formula, symmetry, case, measured, theory, result
alpha-strontium phosphate, R-3m, -, "volume = 12.76 Å³/atom (300 K, diffraction)", SCAN, V/N 12.6 Å3/atom
mullite-type Bi2Ga4O9, -, -, "volume = 11.97 Å³/atom (293 K, diffraction)", vdW-DF2, V/N 14.3 Å3/atom
potassium red bronze (KMo3O9), -, single point on the r2SCAN geometry, -, G0W0 from HSE06, theoretical band-gap energy 1.55 eV
ThOTe, P4/nmm, -, "optical gap = 1.45 eV (at an unstated temperature, by optical absorption, on a single crystal)", r2SCAN+D4, theoretical band-gap energy 0.65 eV
CdI2-type magnesium iodide, -, -, "formation enthalpy = -366.94 kJ/mol (single crystal, 298.15 K, solution calorimetry)", r2SCAN+D3, enthalpy of formation -1.23 eV/atom
monoclinic NaVSi2O6, C2/c, -, volume = 10.70 Å³/atom (diffraction), r2SCAN+U, V/N 10.7 Å3/atom
orthorhombic lanthanum ferrite, Pnma, r2SCAN+U relaxed structure, -, G0W0 from HSE06, theoretical band-gap energy 4.27 eV
tetragonal K2ZnSn2Se6, P4/ncc, -, -, "r2SCAN, corrected for spin-orbit coupling", enthalpy of formation -0.86 eV/atom
marcasite-type chromium diantimonide, -, -, -, r2SCAN0, enthalpy of formation -0.16 eV/atom
chalcopyrite TlCuSe2, -, -, "a = 5.844, c = 11.65 Å (chalcopyrite, L.T., 298 K)", optB88-vdW, lattice parameter a 5.957 Å; unit-cell parameter c 11.998 Å
hexagonal CeNi2Al3, P6/mmm, -, "a = 5.28, c = 4.04 Å (CaCu5 type superstructure)", BEEF-vdW, lattice parameter a 5.304 Å; unit-cell parameter c 4.056 Å
cubic HoNiSb, F-43m, -, a = 6.262 Å (powder), DFT (PBEsol), lattice parameter a 6.236 Å